DFT results

PBEsol run on monoclinic In2GeSiO7 (space group Cm) finished: average volume per atom = 12.5 Å³/atom
PBE run on ZrWSi (space group P-62m) finished: average volume per atom = 16.9 Å³/atom
PET-OMat-S+D3(BJ) (machine-learned potential) run on rhombohedral ordered In0.5GaAl0.5S3 (space group R3) finished: average volume per atom = 18.8 Å³/atom
PBE run on monoclinic ordered In0.2Ga0.4Al0.4As0.8P0.2 (space group Cm) finished: average volume per atom = 24.1 Å³/atom
r²SCAN+D3(BJ)-ATM run on Ga2TeSe (space group R3m) finished: average volume per atom = 27.7 Å³/atom
r²SCAN+rVV10 run on trigonal MnCl3 (space group P3_212) (remark: not the ground state) finished: average volume per atom = 23.0 Å³/atom
r2SCAN run on orthorhombic Na3PN2O6 (space group Imm2) finished: average volume per atom = 13.8 Å³/atom
PET-MAD-S 1.6 (machine-learned potential) run on cubic PdAu (space group Pm-3m) finished: average volume per atom = 16.5 Å³/atom
optB88-vdW run on cubic ordered Cd0.25Hg0.75S (space group P-43m) finished: average volume per atom = 26.6 Å³/atom
LDA run on orthorhombic Ga3PAs2 (space group Imm2) finished: average volume per atom = 21.3 Å³/atom
SevenNet-l3i5+D3(BJ) (machine-learned potential) run on monoclinic As2Se3 (space group P2_1/c) finished: average volume per atom = 23.9 Å³/atom; vs expt.: volume = 25.93 Å³/atom (diffraction)
PET-OMAD-S (machine-learned potential) run on rocksalt CsI finished: average volume per atom = 55.6 Å³/atom; vs expt.: CsI (Pm-3m): volume = 47.62 Å³/atom (diffraction)
PBEsol run on trigonal Al3NPAs (space group P3m1) finished: average volume per atom = 17.6 Å³/atom
r2SCAN run on rhombohedral Bi (space group R-3m) finished: average volume per atom = 36.7 Å³/atom; vs expt.: volume = 34.99 Å³/atom (4 K, diffraction)
PET-OMat-S (machine-learned potential) run on orthorhombic Ta2O5 (space group Pmmn) finished: average volume per atom = 14.1 Å³/atom; vs expt.: Ta2O5 (Pmmm): volume = 12.73 Å³/atom (diffraction)
MACE-MPA-0+D3(BJ) (machine-learned potential) run on monoclinic Se (space group C2) (remark: doubtful: it relaxed to a cell whose proportions differ from the given one's by over 8%) finished: average volume per atom = 28.7 Å³/atom; vs expt.: Se (P21/c): volume = 29.25 Å³/atom (150 K, diffraction)
SevenNet-0 (machine-learned potential) run on rhombohedral CuZn (space group R-3m) finished: average volume per atom = 13.0 Å³/atom; vs expt.: CuZn (Pm-3m): volume = 12.77 Å³/atom (diffraction)
PET-OMat-S (machine-learned potential) run on tetragonal CoRhCu2Al8 (space group P422) finished: average volume per atom = 14.8 Å³/atom
r2SCAN run on cubic Sb (space group Im-3m) finished: average volume per atom = 26.9 Å³/atom; vs expt.: Sb (R-3m): volume = 30.20 Å³/atom (diffraction)
TPSS run on tetragonal Zn4TeSe2O (space group P-42m) finished: average volume per atom = 21.3 Å³/atom
PET-MAD-S 1.6 (machine-learned potential) run on orthorhombic SrSi (space group Cmcm) finished: average volume per atom = 27.7 Å³/atom; vs expt.: volume = 27.64 Å³/atom (diffraction)
PET-OMAD-S+D3(BJ) (machine-learned potential) run on triclinic ordered Mg2.5Zn0.5Al2N4 (space group P1) finished: average volume per atom = 10.5 Å³/atom
r2SCAN run on monoclinic ordered Sc1.5In1.5YN4 (space group Pm) finished: average volume per atom = 12.7 Å³/atom
PBE+D3(BJ) run on hexagonal NbSe2 (space group P6_3/mmc) finished: average volume per atom = 21.3 Å³/atom; vs expt.: volume = 21.44 Å³/atom (diffraction)
PET-OMAD-S (machine-learned potential) run on rhombohedral Hf3ZrCN3 (space group R3m) finished: average volume per atom = 11.7 Å³/atom
EAM (force field) run on orthorhombic Fe2Co3PtNi2 (space group Fmm2) finished: average volume per atom = 11.2 Å³/atom
PET-OMAD-S (machine-learned potential) run on rhombohedral VMoC2 (space group R-3m) finished: average volume per atom = 9.5 Å³/atom
PBE+D3(BJ) run on orthorhombic Si2GeO6 (space group C222) finished: average volume per atom = 14.7 Å³/atom
PBE run on cubic ordered Ba0.75Sr0.25S (space group Pm-3m) finished: average volume per atom = 32.3 Å³/atom
SevenNet-l3i5 (machine-learned potential) run on GaAlSb2 (space group P3m1) finished: average volume per atom = 30.0 Å³/atom
PBE run on monoclinic AlPO4 (space group P2_1) finished: average volume per atom = 16.2 Å³/atom; vs expt.: AlPO4 (P3121): volume = 12.86 Å³/atom (diffraction)
PBE+D3(BJ) run on MgZnBr4 (space group P-1) finished: average volume per atom = 25.8 Å³/atom